Compound	Space group	Case	Functional	Remark	Result	experimental value
Sn3S2Se	Immm	-	DFT-PBEsol	-	minimum optical phonon frequency ω_min at the Γ point (imaginary modes negative) -32.72 1/cm	-
double perovskite Ca2TiSiO6	-	+1.5% biaxial strain in the (001) plane	DFT-r2SCAN	-	D_calc 4.031 g/cm3; mean nearest-neighbor separation 1.965 Å; d_min(O–first shell) 1.755 Å; first-shell O bond distance (max.) 1.959 Å; perpendicular strain ε_⊥ along the (001) normal -1.014 %	-
Ta4Ge3C	P-43m	-	DFT (LDA)	-	minimum optical phonon frequency ω_min at the Γ point (imaginary modes negative) -67.57 1/cm	-
Ga3N2As	Imm2	-	DFT (LDA)	-	density of states within about 0.2 eV of the Fermi energy 0.046 states/eV per atom	-
Ti3VO8	Immm	+1% uniaxial strain along [010], other dimensions held	DFT-PBE	-	magnetic moment per atom 0.08 Bohr magnetons per atom	-
BiMn2SbO6	R3	spins alternating (0001) planes	DFT-PBEsol	doubtful: it includes the strain energy of another functional's geometry	energy referenced to the solution from a ferromagnetic initial guess 101.4 meV per Mn atom	-
PtSi5C5Sn	P3m1	-	MACE-MPA-0 (machine-learned potential)	-	bulk modulus 166 GPa	-
InNb2AsS4	P-3m1	-	PET-OMat-S (machine-learned potential)	-	single-crystal elastic constant C44 9.61 GPa; Poisson's ratio (Hill) 0.345; isotropic aggregate V_P 4.479 km/s; shear sound speed (polycrystalline) 2.178 km/s; Debye temperature Θ_D from the average sound velocity 266.4 K	-
Ga5AlAs6	R3	-	DFT-PBEsol	-	m_e* 0.05 mₑ	-
Ir	Im-3m	-	DFT-r2SCAN	doubtful	magnetic moment per atom 0.76 Bohr magnetons per atom	-
ZrIrSi	Pnma	-	DFT-PBEsol	-	D_calc 10.91 g/cm3; mean nearest-neighbor separation 2.555 Å; lattice parameter a 6.524 Å; unit-cell parameter b 3.944 Å; c lattice constant 7.370 Å; mean distance between the zirconium site and the 15 closest atoms 3.026 Å	a = 6.557, b = 3.942, c = 7.413 Å (orthorhombic Co2Si-type, Pnma setting, powder X-ray diffraction, on the paper's own axes)
BiSbSeTe2	-	sheet	DFT-r2SCAN	-	E_vac − E_CBM 4.42 eV	-
Si3CGe2	Cm	-	DFT-PBEsol	-	lattice parameter a 15.86 Å; unit-cell parameter b 3.623 Å; c lattice constant 7.361 Å; D_calc 3.908 g/cm3; mean nearest-neighbor separation 2.110 Å; lattice angle β of the conventional cell 103.9 deg	-
CdAu2Sn	F-43m	-	PET-OMat-S (machine-learned potential)	-	minimum optical phonon frequency ω_min at the Γ point (imaginary modes negative) 48.13 1/cm	-
Co (cobalt)	Fm-3m	-	DFT-r2SCAN	-	density of states within about 0.2 eV of the Fermi energy 0.645 states/eV per atom; average Fermi velocity 5.376 10⁵ m/s; degree of spin polarisation around E_F -60.99 %; shear modulus (VRH average) 108.0 GPa; aggregate Young's modulus Y (VRH) 277.7 GPa; single-crystal elastic constant C11 287.7 GPa	Young's modulus 199.7 GPa (β (fcc), 298 K), C11 225 GPa (298 K); Co (P63/mmc): shear modulus 75 GPa
Ga3Al2InSb6	Cm	-0.8% uniaxial strain along [100]	DFT-PBEsol	-	first-shell In bond distance (max.) 3.326 Å	-